Crystal & Space group & Case & Theory & Remark & Result & observed \\
\hline
C15 MgZn2 & Fd-3m & -1% biaxial strain in the (001) plane & PBEsol & - & atomic volume 15.7 A^3/atom & unstrained MgZn2 (P63/mmc): volume 16.23 Å³/atom (diffraction) \\
ordered GaSb0.75As0.25 & #156 & - & PBE & - & atomic volume 28.4 A^3/atom & - \\
Sc4RuZnGa2 & #166 & - & MS2 & - & electronic density of states near the Fermi level (within about 0.2 eV) 0.445 states/eV per atom & - \\
Ba2SrTi3O9 & Cmmm & - & AM05+U & - & theoretical minimum vertical band gap 2.282 eV & - \\
arsenic triiodide (AsI3) & #148 & P = 1.5 GPa & rVV10 & - & theoretical minimum vertical band gap 1.903 eV & - \\
TiBiFe2O6 & #146 & +1.5% (0001) biaxial strain & revTPSS & - & total magnetic moment per atom 0.01 μ_B/atom & - \\
PbSnSTe & #8 & - & PBEsol & - & atomic volume 28.1 A^3/atom & - \\
Na2TiMoO6 & #146 & - & rev-vdW-DF2 & doubtful: it includes the strain energy of another functional's geometry & formation energy -2.50 eV/atom & - \\
PbSiCSn & #156 & P = 3 GPa & rev-vdW-DF2 & - & atomic volume 20.5 A^3/atom & - \\
Ba2IrO4 & #139 & uniaxial strain ∥ [100]: +3%, transverse dimensions constant & LDA & - & ⟨dNN⟩ 2.178 Å; minimum first-shell coordination distance d_min of Ir 1.973 Å; longest center-to-vertex distance in the Ir coordination polyhedron 2.032 Å & - \\
NbTi3Si2Ge2 & Pmm2 & +1.6% biaxial strain in the (001) plane & PET-MAD-S 1.6 (machine-learned potential) & - & strain energy per atom 4.452 meV atom⁻¹; average in-plane stress (tensile positive) 2.927 GPa & - \\
Sc2GaAlO6 & Cm & - & SevenNet-l3i5 (machine-learned potential) & - & lowest zone-center optical phonon frequency (negative if imaginary) 100.0 cm⁻¹ & - \\
AgBiMn2O6 & #65 & - & PBE+U & - & lattice parameter a 7.462 Å; cell length b 7.780 Å; lattice constant c 3.933 Å & - \\
SrCaTa2O6 & Imm2 & -1.2% biaxial strain in the (001) plane & r2SCAN & - & longest center-to-vertex distance in the Sr coordination polyhedron 3.227 Å; strain along the (001) plane normal 1.082 % & - \\
Ba2LiOsO6 & Fm-3m & +1.5% biaxial strain in the (111) plane & PW91 & doubtful: the smearing may have much effect on the result & spin polarization near EF 12.03 %; largest on-site spin moment 0.090 μB & - \\
rhombohedral lead zirconate & #160 & - & WC & - & atomic volume 14.5 A^3/atom & PbZrO3 (Pbam): volume 14.25 Å³/atom (300 K, diffraction) \\